Calculated properties

compound; symmetry; experiment; theory; result
fluorite CdF2; Fm-3m; band gap 8.0 eV (approximate); r²SCAN; computed E_gap 3.79 eV
CaPtO3; Cmcm; volume 11.40 Å³/atom (diffraction); rev-vdW-DF2; average volume per atom 11.5 Å3/atom
tetragonal CsO2; I4/mmm; formation enthalpy -286.2 kJ/mol, or -0.9888 eV/atom (single crystal, 298 K); optB86b-vdW; formation energy from the elements -1.03 eV/atom
CsYCdSe3; Cmcm; optical gap 2.54 eV (for light along the 11.1 Å axis, at an unstated temperature, by optical absorption, on a single crystal); r²SCAN0; computed direct gap Eg^dir 4.12 eV